| Formula | Symmetry | System | expt. | Theory | Remark | Result |
|---|---|---|---|---|---|---|
| Bi3SbTe6 | - | neutral v_Te center (site 5 of 6) in a sheet, 20-atom cell, from the pure elements | - | DFT (PBEsol) | - | formation energy 1.3 eV |
| GaN (gallium(III) nitride) | - | (10-10) surface plane, 8.4 Å film | electron affinity 4.06 eV ((10-10) face, scanning tunnelling spectroscopy in vacuum) | PBE+D3 | - | electron affinity 4.0 eV |
| AlGaO3(11-20) | R3c, no. 161 | 7.3 Å film | - | DFT (PBE) | - | electron affinity 4.7 eV |
| BiSbS3 | C2, no. 5 | neutral Sb_Bi center, 30-atom cell | - | DFT (PBEsol) | - | mean outward shift of the defect site's first shell of neighbours -0.021 Å; largest shift of a host atom 0.390 Å |
| Mn3Co3SO5 | P31m | - | - | DFT (PBEsol) | not the ground state; doubtful: the cell and its end members may not have kept one structure | energy of mixing from MnCoS2 and MnCoO2 in the P-3m1 structure 75.51 meV/atom |
| NiHgAl4(11-20) | R-3m, no. 166 | 4.1 Å film | - | DFT (PBEsol) | - | work function 4.3 eV |
| SrAs | P-62m, no. 189 | - | - | PET-OMat-S (machine-learned potential) | - | volume 32 Å³ per atom |
| CdSbSe3 | - | neutral v_Sb center in a sheet, 30-atom cell, from the pure elements | - | DFT (PBEsol) | doubtful | formation energy 1.5 eV |
| Ga5PAs2Sb2 | R3m, no. 160 | - | - | r2SCAN meta-GGA | - | formation energy -0.3 eV per atom |
| cubic diamond (carbon) | - | (110) surface plane, 3.8 Å film, hydrogen-capped | - | DFT (PBEsol) | - | electron affinity 1.1 eV |
| cubic tungsten(VI) oxide | - | - | a = 3.772 Å (powder) | DFT (PBEsol) | - | lattice constant a 3.801 Å |
| BaIr2P2 | I4/mmm, no. 139 | As_P center, 25% As | - | DFT (PBEsol) | - | density of states within about 0.4 eV of the Fermi level 0.437 states/eV per atom |
| Ta3SbO10 | Pm, no. 6 | neutral v_O center (site 6 of 10), 28-atom cell, from the pure elements | - | DFT (PBEsol) | - | formation energy 3.9 eV |
| HfVSi | P4/nmm | (100) surface, 3.6 Å film | - | DFT-LDA | - | work function 4.2 eV |
| In2GaAs3 | I-4m2, no. 119 | - | - | PET-OMat-S (machine-learned potential) | - | volume 28 Å³ per atom |
| Mg3ZnSi4O12 | C2, no. 5 | - | - | DFT (PBE) | - | mean electron effective mass 0.45 electron masses |
| Fe3Cu | Pm-3m, no. 221 | - | - | DFT (PBEsol) | - | Drude plasma energy (mean over directions) 5.531 eV; resistivity times mean free path, ρλ (mean over directions) 6.296 10⁻¹⁶ Ω m²; Poisson's ratio (Hill average) 0.291; longitudinal speed of sound in a polycrystal 5.679 km/s; transverse speed of sound in a polycrystal 3.085 km/s; elastic Debye temperature 462.6 K |
| PbBrI | P3m1, no. 156 | two-dimensional structure, 1 layer | - | DFT (PBEsol) | doubtful | electron affinity 3.6 eV |
| Hf3SnSi2Ge2O16 | Pmm2, no. 25 | - | - | DFT (PBE) | - | mean electron effective mass 0.36 electron masses |
| NbMo2TaS8 | P-6m2, no. 187 | - | - | PBE+D3(BJ) | - | density of states within about 0.4 eV of the Fermi level 0.343 states/eV per atom |
| MgZnO2 | R-3m, no. 166 | - | - | DFT-LDA | - | volume 9 Å³ per atom |
| RhNiAl2 | P4/mmm | (110) surface, 4.2 Å film | - | DFT (PBE) | - | work function 4.8 eV |
| ZnTe (zinc telluride) | - | (110) surface plane, 6.6 Å film | ZnTe (F-43m): electron affinity 3.5 eV (approximate value) | DFT-LDA | - | electron affinity 3.7 eV |
| TiNbGe4 | F222, no. 22 | - | - | DFT (PBEsol) | - | density of states within about 0.2 eV of the Fermi level 0.351 states/eV per atom |
| In4GaP3As2 | R3m | (11-20) surface, 8.3 Å film | - | PBE+D3 | - | ionization potential 5.1 eV |
| RuB2 (ruthenium diboride) | Pmmn, no. 59 | - | a = 2.866 Å (powder XRD, on the paper's own axes) | DFT (PBEsol) | - | lattice constant a 2.849 Å; lattice constant b 4.626 Å; lattice constant c 4.024 Å |
| ZnIn2(101) | I4/mcm, no. 140 | 6.3 Å film | - | DFT (PBE) | - | density of states within about 0.2 eV of the Fermi level 0.518 states/eV per atom |
| ZrZnP | P31m, no. 157 | - | - | DFT (PBE) | - | lattice constant a 6.726 Å; lattice constant c 3.715 Å |
| HgZnS2(11-20) | R3m, no. 160 | 4.0 Å film | - | AM05 | - | ionization potential 5.7 eV |
| D019 NbCo3(10-10) | - | 9.0 Å film | - | DFT-LDA | doubtful: it includes the strain energy of another functional's geometry | surface energy 3.2 J/m² |
| AlN (aluminum nitride) | - | Ge_Al center, under -1.5% of biaxial strain in the (0001) plane, 1 in 18 | - | PBEsol+D3(BJ) | - | net spin moment of the cell 0.926 μB; largest spin moment on one atom 0.161 μB |
| Hf3CN2 | P21/m | - | - | r2SCAN meta-GGA | - | mean distance from Hf to its 6 nearest neighbours 2.278 Å |